Calculated properties

S3TeZn4 in Cm, no. 8 by Stillinger-Weber (force field) => volume 22.2 Å³/atom
Nb15Ta in Cmmm, no. 65, neutral oxygen interstitial defect, 32-atom cell, Nb-rich by r2SCAN+rVV10 => formation energy -4.40 eV
Pd2SnTi2 in R-3m, no. 166, (10-11)-oriented surface, 11.1 Å film by GGA-PBEsol => density of states within about 0.2 eV of the Fermi level 0.957 states/eV per atom, spin polarisation near the Fermi level 19.04 %, largest spin moment on one atom 0.766 μB
Au6CuIn3 in R-3, no. 148, substitutional palladium impurity at the gold site (next to 5 Au, 1 Cu and 5 In), 1 in 24 by BEEF-vdW => density of states within about 0.4 eV of the Fermi level 0.316 states/eV per atom
vacancy-ordered double perovskite Cs2SnBr6 in Fm-3m, (111) surface, 18.7 Å film by r²SCAN => surface energy 0.08 J/m2
CoPO4 in Pnma by HSE06 (remark: not the ground state) => calculated widest gap near the Fermi level 2.743 eV, calculated gap between filled and empty levels 2.743 eV, largest spin moment on one atom 3.168 μB [experiment: ordered moment = 3.1 μB (for Co, neutron powder diffraction)]
Cl6NbRb in R-3, no. 148, (11-20)-oriented surface, 4.7 Å film by PET-OMAD-S (machine-learned potential) (remark: doubtful) => surface energy 0.03 J/m2
zincblende aluminum arsenide in F-43m, no. 216, (1 1 0)-oriented surface, 10.0 Å film by r²SCAN => mean distance to the nearest neighbour 2.437 Å, distance between the film's outermost nuclei 8.445 Å, shortest distance between two atoms 2.415 Å
Ga6P5As in C2 by SCAN+rVV10 => calculated band gap 1.72 eV
Y2Te3 (yttrium(III) telluride) in Fddd, no. 70, (0 0 1)-oriented surface, 12.9 Å film by LDA => electron affinity 4.23 eV
Al3Fe4 in I4/mmm, no. 139 by OFR2 => magnetic moment 1.24 μB/atom
Al2AsP in I-42d, no. 122 by r²SCAN => volume 21.6 Å³/atom
BMg2Pd2Pt4, slab model of the (101) surface, about 9 Å thick ({111} on the underlying cubic axes), with Cd for the outermost Mg by GGA-PBEsol => calculated band gap 0.00 eV
AlC4Nb2Ti in P-1, no. 2, neutral vacancy on the carbon sublattice (next to 1 Al, 3 Nb and 2 Ti), 32-atom cell, from the pure elements by PET-MAD-S 1.6 (machine-learned potential) => formation energy 0.80 eV
MAX-phase CGaTa2, substitutional molybdenum impurity at the tantalum site, 1 in 16 by r²SCAN => density of states within about 0.4 eV of the Fermi level 0.345 states/eV per atom
Ag2Ba in P6/mmm, no. 191, (11-20)-oriented surface, 12.0 Å film by r2SCAN+SOC => calculated band gap 0.00 eV
Al5Fe4Ni in P4/mmm, no. 123, (1 1 0)-oriented surface, 6.1 Å film by r²SCAN => magnetic moment 0.97 μB/atom
HgTe4Zn3 in Cm, no. 8, (0 1 0)-oriented surface, 8.7 Å film by r²SCAN => ionization potential 5.38 eV
I5KRb4 in Immm, no. 71, neutral vacancy on the iodine sublattice (site 1 of 3), 30-atom cell by HSE06 => calculated widest gap near the Fermi level 3.809 eV, calculated gap between filled and empty levels 0.362 eV, net spin moment of the cell 1 μB, largest spin moment on one atom 0.025 μB
HfPtSe6Sn in Cm, no. 8, two-dimensional crystal, 2 layers by HSEsol (remark: doubtful) => ionization potential 6.17 eV
AsBa2GeN in P21/m, no. 11, (0 1 0)-oriented surface, 10.4 Å film by HSE12 => electron affinity 2.25 eV
Cd4HgS4Se in R3m, no. 160 by PET-OMAD-S (machine-learned potential) => formation energy -0.53 eV/atom
AlGa3Sb4 in Pm, no. 6, neutral vacancy on the antimony sublattice (site 2 of 4), 32-atom cell by r²SCAN => mean outward shift of the defect site's first shell of neighbours -0.302 Å, largest shift of a host atom 0.865 Å
Ba2Cl6Sr in P-62m, no. 189, substitutional sulfur impurity at the chlorine site (12-fold site), 8.33% S by HSE06 => calculated widest gap near the Fermi level 2.675 eV, calculated gap between filled and empty levels 1.891 eV, net spin moment of the cell 1 μB